{"formula": "AuPd₃Sb₈", "sg": "R-3, No. 148", "case": "Bi-on-Sb substitution (next to 1 Au, 2 Pd and 1 Sb), 1-in-16 replacement", "xc": "PET-MAD-S 1.6 (machine-learned potential)", "substitution energy [eV]": 0.21}
{"formula": "Au₂MnMg", "sg": "P4/mmm, No. 123", "case": "vanadium-on-Mn substitution, 1-in-8 replacement", "xc": "GGA-PBEsol", "remark": "doubtful", "electronic DOS in a window of about ±0.4 eV centered on the Fermi energy [states/eV per atom]": 0.517, "total spin magnetic moment of the cell [Bohr magnetons]": 30.72}
{"formula": "PtIr₇", "sg": "Fm-3m, No. 225", "case": "neutral vacant Ir site (next to 10 Ir and 2 Pt), Ir-rich environment, 32 atoms per supercell", "xc": "r2SCAN+SOC", "formation enthalpy [eV]": 1.19}
{"formula": "AlTaHf₂C₃", "sg": "R3m, No. 160", "case": "neutral vacant Hf site (site 2 of 2), calculated in a cell of 28 atoms", "xc": "r²SCAN", "average outward displacement of the defect's nearest neighbors [angstrom]": 0.099, "displacement d_max of the most displaced host atom [angstrom]": 0.121}
{"formula": "(001) ZrMgSb surface", "sg": "I4/mmm, No. 139", "case": "7.4 Å thick film", "xc": "r²SCAN", "mean nearest-neighbour (NN) spacing [angstrom]": 3.086, "film thickness t from the outermost nuclear positions [angstrom]": 4.552, "closest atom–atom distance [angstrom]": 3.085}
{"formula": "(100) AlZn₂Ti₅ surface", "sg": "I4/mmm, No. 139", "case": "5.9 Å thick film", "xc": "r2SCAN+D3(BJ)", "workfunction [eV]": 3.84}
{"formula": "(010) tellurium surface", "sg": "P2₁2₁2₁, No. 19", "case": "4.2 Å thick film", "xc": "HISS+SOC", "calculated direct band gap [eV]": 1.549, "experiment": "bulk Te (P3121): band gap = 0.34 eV (direct)"}
{"formula": "(001) Ag₃Au₄La₂ surface", "sg": "Fmmm, No. 69", "case": "14.5 Å thick film", "xc": "r2SCAN+SOC", "remark": "doubtful", "electronic DOS in a window of about ±0.2 eV centered on the Fermi energy [states/eV per atom]": 0.493}
{"formula": "ScNi5", "sg": "P6/mmm", "xc": "r²SCAN", "lattice parameter a [angstrom]": 4.704, "unit-cell parameter c [angstrom]": 3.917, "experiment": "a = 4.69, c = 3.887 Å (diffraction)"}
{"formula": "GaZnCo₂Ir₂Ti₂", "sg": "P-4m2, No. 115", "case": "Li-on-Zn substitution, 1-in-4 replacement", "xc": "GGA-PBEsol", "electronic DOS in a window of about ±0.4 eV centered on the Fermi energy [states/eV per atom]": 0.468, "degree of spin polarisation around EF [%]": 30.68, "total spin magnetic moment of the cell [Bohr magnetons]": 3.003, "largest local magnetic moment (spin contribution) [Bohr magnetons]": 0.447}
{"formula": "LiFeO3", "sg": "Pnna", "case": "(100) surface, 9.5 Å film", "xc": "r2SCAN+rVV10", "remark": "not the ground state", "largest local magnetic moment (spin contribution) [Bohr magnetons]": 2.245}
{"formula": "Ti2CoZn", "sg": "P4/mmm", "case": "(110) surface, 4.2 Å film", "xc": "GGA-PBEsol", "electronic DOS in a window of about ±0.2 eV centered on the Fermi energy [states/eV per atom]": 1.395}
{"formula": "(110) AlCuAuMn surface", "sg": "F-43m, No. 216", "case": "6.5 Å thick film", "xc": "GGA-PBEsol", "workfunction [eV]": 4.63}
{"formula": "NiCo₂Ru", "sg": "P-6m2, No. 187", "xc": "GGA-PBEsol", "net spin moment [μB/atom]": 0.80}
{"formula": "SnPbZn₂Rb₄", "sg": "Amm2, No. 38", "case": "neutral Pb antisite on the Zn site, 32-atom simulation cell, with respect to the elemental phases", "xc": "r²SCAN", "formation enthalpy [eV]": 0.41}
{"formula": "(100) ZnNi₂Mn surface", "sg": "I4/mmm, No. 139", "case": "7.5 Å thick film", "xc": "r²SCAN", "workfunction [eV]": 4.46}
{"formula": "(100) GaAg₈ surface", "sg": "I4/mmm, No. 139", "case": "8.5 Å thick film", "xc": "SG4", "workfunction [eV]": 4.17}
{"formula": "LaInO", "sg": "P4/nmm", "case": "(100) surface, 6.1 Å film", "xc": "HISS+SOC", "calculated bandgap [eV]": 0.00}
{"formula": "(101) Al₈Si surface", "sg": "I4/mmm, No. 139", "case": "10.8 Å thick film", "xc": "HSE", "workfunction [eV]": 4.29}
{"formula": "ordered CdSe₀.₂₅S₀.₇₅", "sg": "Amm2, No. 38", "xc": "GGA-PBEsol", "average distance d_avg from S to the 4 nearest atoms [angstrom]": 2.538}
{"formula": "(110) ordered Cd₀.₅Zn₀.₅S surface", "sg": "Pmn2₁, No. 31", "case": "6.8 Å thick film", "xc": "HSE", "electron affinity χ [eV]": 3.64}
{"formula": "Na5Co2S4Br", "sg": "I4mm", "case": "neutral Co interstitial, 36-atom cell, from the pure elements", "xc": "GGA-PBEsol", "remark": "doubtful", "formation enthalpy [eV]": 1.88}
{"formula": "ordered In₀.₆₂₅Al₀.₃₇₅As", "sg": "Pm, No. 6", "case": "neutral vacant As site (site 8 of 8), calculated in a cell of 32 atoms", "xc": "LDA", "remark": "doubtful", "total spin magnetic moment of the cell [Bohr magnetons]": 0.082, "largest local magnetic moment (spin contribution) [Bohr magnetons]": 0.019}
{"formula": "In₅Zn₂Zr₄", "sg": "P2/m, No. 10", "xc": "PET-OMat-S (machine-learned potential)", "compression modulus [GPa]": 86}